Within Vashishta (force field), 4H-SiC in P63mc (+0.75% biaxial strain in the (0001) plane) is found to have a mean atomic volume of 10.4 Å^3/atom. In experiments on unstrained SiC (24-layer polytype, R3m), the volume is 10.37 Å³/atom (diffraction).
Within PET-OMAD-S (machine-learned potential), Nb5C2N3 in Immm is found to have a mean atomic volume of 10.8 Å^3/atom.
RhPt2 in P-3m1 was studied in PBEsol, where its mean atomic volume equals 14.5 Å^3/atom.
Ru2CoCu in Pmmm was studied in PBEsol (remark: doubtful), where its mean atomic volume equals 12.1 Å^3/atom.
Within PBE+D3(BJ), ordered In0.5Ga0.5Te in R3m is found to have a mean atomic volume of 32.5 Å^3/atom.
MnZnTe2 in Cm ((010) in-plane biaxial strain of +1.5%) was studied in PBE, where its mean atomic volume equals 30.5 Å^3/atom.
CsRbLu2Se4 in P-1 (atomic ordering with P-1 symmetry) was studied in SevenNet-l3i5 (machine-learned potential), where its mean atomic volume equals 31.0 Å^3/atom.
Within PBEsol, Si4Ge3Sn in Pm (+1% biaxial strain in the (001) plane) is found to have a mean atomic volume of 22.9 Å^3/atom.
aluminum phosphide (AlP) in P-6m2 was studied in rev-vdW-DF2, where its mean atomic volume equals 20.7 Å^3/atom.
Ge2N2O in Cmc21 was studied in LDA, where its mean atomic volume equals 13.4 Å^3/atom. Measurements on it find a volume of 13.68 Å³/atom (diffraction).
Within LDA, h-boron nitride in P63/mmc is found to have a mean atomic volume of 8.6 Å^3/atom. Experimentally, it has a volume of 9.04 Å³/atom (diffraction).
Within r2SCAN+rVV10, CdI2-type iron(II) iodide (under uniaxial strain of -1% in the [11-20] direction) is found to have a mean atomic volume of 30.9 Å^3/atom.
Within r2SCAN, Tl3SbS3 in R3m (under uniaxial strain of +2.25% in the [11-20] direction) is found to have a mean atomic volume of 29.3 Å^3/atom.
Within SevenNet-0 (machine-learned potential), KFe2As2 in I4/mmm (under uniaxial strain of +1% in the [100] direction) is found to have a mean atomic volume of 20.0 Å^3/atom.
Within BLYP, Zr3N in R-3c is found to have a mean atomic volume of 19.0 Å^3/atom.
Within r2SCAN, Ba6SiGeO10 in I-42m is found to have a mean atomic volume of 17.0 Å^3/atom.
ordered Al0.5Ga1.5O3 in R3 ((0001) in-plane biaxial strain of -1.5%) was studied in PBE, where its mean atomic volume equals 9.6 Å^3/atom.
MoRu in P-6m2 ((0001) in-plane biaxial strain of -2.4%) was studied in PBE, where its mean atomic volume equals 14.4 Å^3/atom.
Au in Fm-3m was studied in optB86b-vdW, where its mean atomic volume equals 17.5 Å^3/atom. Experiment gives Au (Fm-3m) a volume of 16.96 Å³/atom (diffraction).
Within LDA, α-quartz silica in P3121 ((11-20) in-plane biaxial strain of +3%) is found to have a mean atomic volume of 12.0 Å^3/atom. As measured, unstrained SiO2 (P3221) has a volume of 12.55 Å³/atom (diffraction).
KBiHf2O6 in Amm2 ((001) in-plane biaxial strain of +2.4%) was studied in PBE, where its mean atomic volume equals 14.8 Å^3/atom.
Cu2CdSnO4 in P-3m1 (pressure: 3 GPa) was studied in PET-OMat-S+D3(BJ) (machine-learned potential), where its mean atomic volume equals 12.3 Å^3/atom.
Within r2SCAN+D3(BJ), WMo2VS8 in Imm2 is found to have a mean atomic volume of 17.7 Å^3/atom.
Within PBEsol, Cs2LiAlI6 in P4/mmm is found to have a mean atomic volume of 38.2 Å^3/atom.
Sn2CO6 in C222 was studied in MACE-MPA-0+D3(BJ) (machine-learned potential) (remark: doubtful: it relaxed to a cell whose proportions differ from the given one's by over 8%), where its mean atomic volume equals 16.5 Å^3/atom.
Within MACE-MPA-0 (machine-learned potential), Re2RuPtSi2 in Pmn21 ((010) in-plane biaxial strain of -0.8%) is found to have a mean atomic volume of 13.8 Å^3/atom.
Within r2SCAN, NiAs-type VP in P63/mmc (remark: doubtful: a missing or small moment may come from starting with too little spin, or none) is found to have a mean atomic volume of 13.3 Å^3/atom. In experiments on it, the volume is 13.62 Å³/atom (diffraction).
Within MS2, AuSbS2 in P3m1 (at 2 GPa) is found to have a mean atomic volume of 24.9 Å^3/atom.
cobalt monosilicide (CoSi) in P63/mmc (starting prototype: wurtzite) was studied in LDA, where its mean atomic volume equals 14.1 Å^3/atom.
In6AlSb5As2 in R3m was studied in revPBE, where its mean atomic volume equals 34.8 Å^3/atom.
Within PET-OMat-S (machine-learned potential), half-Heusler CdCuSb is found to have a mean atomic volume of 21.5 Å^3/atom.
4H-ZnS in P63mc (+1.6% biaxial strain in the (10-10) plane) was studied in PBEsol, where its mean atomic volume equals 19.5 Å^3/atom. In the lab, unstrained ZnS (4-layer polytype, P63mc) shows a volume of 19.81 Å³/atom (diffraction).